First-principles data

## NbN [Fm-3m]
DFT-PBE results
atomic volume: 10.7 Å^3/atom
experimental value: volume 10.52 Å³/atom (diffraction)

## Mn4Ga3Al [Pmmm]
rSCAN results
average DOS within approximately ±0.2 eV of the Fermi level: 0.427 states/eV per atom
degree of spin polarisation around EF: -39.47 %
largest local magnetic moment (spin contribution): 2.780 Bohr magnetons

## hafnium tetraiodide [P2/c]
GLLB-SC results
calculated energy band gap: 3.24 eV

## Zn2SnGeO6 [R3]
DFT-PBEsol results
CBM effective mass: 0.18 mₑ